Simulation summary

With WC, we obtain for a substitutional W impurity at the Ti site (W_Ti) in Ruddlesden-Popper Sr2TiO4 [I4/mmm] (1 in every 9 substituted) a theoretical largest Eg near the Fermi energy of 2.011 eV and a theoretical HOMO-LUMO energy gap ΔEHL of 0.077 eV. In experiments on undoped Sr2TiO4 (Ruddlesden-Popper n=1 layered perovskite, tetragonal, I4/mmm), the band gap is 3.33 eV (powder, UV-Vis diffuse reflectance).
With r2SCAN, we obtain for the (010) surface of YbBr2 [Pnnm] (10.2 Å film) (remark: 4f levels left out) an ionization potential of 7.70 eV.
With r2SCAN, we obtain for monoclinic Hg2Zn3STe4 [Cm] a theoretical band gap Eg of 0.00 eV.
With r2SCAN, we obtain for the rhombohedral Eu2PBr(10-10) surface [R-3m] (7.3 Å thick film) a magnetization M of 3.50 μB/atom.
With EV93, we obtain for the monoclinic ScO2(010) surface [C2/m] (10.1 Å thick film) an electron affinity χ of 1.63 eV.
With HSE06, we obtain for a substitutional S impurity at the Se site (S_Se) (3-fold site) in tetragonal Co4InSe8 [I-4m2] (1 in every 16 substituted) a DOS near EF (about ±0.4 eV) of 0.324 states/eV per atom.
Calculations on a neutral Cu-site vacancy (V_Cu) (next to 1 Ca, 12 Cu and 1 Si) in triclinic CaCu11Si [P-1] (26 atoms per supercell) with r²SCAN+D4 yield a DOS near EF (about ±0.4 eV) of 0.310 states/eV per atom.
Calculations on a neutral Mg-on-Cu antisite (Mg_Cu) (site 1 of 4) in triclinic Mg3YCu8 [P1] (36 atoms per supercell) with PBEsol yield a DOS near EF (about ±0.4 eV) of 0.447 states/eV per atom.
With r2SCAN, we obtain for 3R-AgNiO2 [R-3m] a density of 7.282 g/cc, an average distance from each atom to its closest neighbor of 1.983 Å and an average nearest-neighbor distance around Ag (CN = 2) of 2.077 Å.
With MS1, we obtain for the tetragonal NbV4Fe5(110) surface [P4/mmm] (4.0 Å thick film) (remark: doubtful) a WF of 4.38 eV.
With rev-vdW-DF2, we obtain for trigonal NaBa3Ru2O9 [P-3m1] a DOS near EF (about ±0.4 eV) of 0.625 states/eV per atom.
With PBEsol, we obtain for a substitutional Ag impurity at the Au site (Ag_Au) in orthorhombic Rh3AuZn4 [Pmmm] (1 in every 4 substituted) a DOS near EF (about ±0.4 eV) of 0.365 states/eV per atom.
Calculations on the monoclinic Ag2HgSiSeTe3(010) surface [Cm] (4.4 Å thick film) with PBEsol yield an ionization potential of 5.12 eV.
Calculations on La3Pd4Ge4 [C2/m] with r²SCAN-L yield a DOS near EF (about ±0.4 eV) of 0.639 states/eV per atom.
Calculations on a substitutional Cl impurity at the Se site (Cl_Se) (site 1 of 3) in wurtz-stannite MgCu2SiSe4 (1 in every 16 substituted) with vdW-DF-cx (remark: doubtful: it includes the strain energy of another functional's geometry) yield a substitution energy E_sub of 0.41 eV.
Calculations on Mn2FeRuNi2Ga2 [P-4m2] with LDA yield a V/N of 11.5 A^3/atom.